Relaxed structures from a DFT study of Ru on Zn's site in ZnO (P63mc)

They can include metastable forms and reference structures, such as a clean host or a free molecule. Learned potentials proposed many of the starting structures, and made any amorphous part.

A periodic cell (O36RuZn35, charge +1, atomic moments summing to 0.9 μB), relaxed in r2SCAN with forces of up to 0.15 eV/Å left:
72
Lattice="9.7064 0 0 4.8532 8.406 0 0 0 10.4233" pbc="T T T"
Zn 6.427 1.832 0.031
Zn 3.263 1.889 0.034
Zn 8.09 4.72 0.028
Zn 6.471 7.433 0.032
Zn 11.442 4.714 0.051
Zn 12.958 7.331 0.054
O 9.668 1.882 1.8
O 3.226 1.866 1.994
O 6.453 1.854 1.992
O 4.876 4.653 1.954
O 8.088 4.68 1.99
O 11.355 4.667 2.008
O 12.953 7.435 2.01
O 6.468 7.472 1.993
O 9.707 7.465 1.955
Zn 1.577 0.95 2.52
Zn 8.087 0.915 2.525
Zn 9.716 3.734 2.525
Zn 4.834 0.912 2.615
Zn 3.271 3.731 2.617
Zn 6.482 3.724 2.61
Zn 4.873 6.504 2.616
Zn 11.308 6.539 2.621
Zn 8.095 6.55 2.614
O 1.591 0.948 4.551
O 4.837 0.931 4.582
O 8.078 0.927 4.555
O 3.251 3.738 4.583
O 6.477 3.735 4.578
O 9.704 3.747 4.554
O 4.863 6.527 4.583
O 11.313 6.545 4.583
O 8.086 6.554 4.582
Zn 9.679 1.883 4.936
Zn 3.226 1.875 5.191
Zn 6.448 1.875 5.186
Zn 4.865 4.666 5.224
Zn 8.075 4.691 5.191
Zn 11.344 4.678 5.179
Zn 12.947 7.447 5.181
Zn 6.465 7.477 5.193
Zn 9.704 7.476 5.214
O 11.352 4.665 7.149
O 3.206 1.863 7.169
O 6.445 1.859 7.162
O 4.875 4.653 7.198
O 8.085 4.68 7.167
O 12.952 7.437 7.152
O 6.459 7.487 7.172
O 9.706 7.467 7.187
Zn 1.637 0.915 7.813
Zn 4.827 0.929 7.796
Zn 7.976 0.851 7.798
Zn 3.249 3.729 7.807
Zn 6.493 3.717 7.814
Zn 9.722 3.845 7.799
Zn 4.861 6.523 7.807
Zn 8.078 6.547 7.794
Zn 11.325 6.527 7.792
O 9.64 1.888 7.885
O 7.978 0.758 9.825
O 4.828 0.928 9.777
O 3.279 3.728 9.785
O 6.547 3.685 9.794
O 9.792 3.904 9.825
O 4.881 6.504 9.784
O 11.326 6.529 9.767
O 8.082 6.555 9.771
O 1.63 0.927 9.856
Ru 9.613 1.901 10.074
Zn 4.922 4.631 10.405
Zn 9.715 7.46 10.405
